DFT-PBEsol run on hexagonal RuBaO₃ (P6₃mc), +3% (10-10) biaxial strain finished: V/N = 14.9 Å^3/atom; vs expt.: unstrained RuBaO3 (R-3m): volume = 13.78 Å³/atom (diffraction)
MACE-MPA-0 (machine-learned potential) run on CrRh4 (I4/m) finished: V/N = 13.8 Å^3/atom
PBEsol+D3 run on MgAs2O6 (P-31m) finished: V/N = 10.2 Å^3/atom
PET-OMat-S (machine-learned potential) run on monoclinic CoSc₅ (C2/m), -0.5% (001) biaxial strain finished: V/N = 21.5 Å^3/atom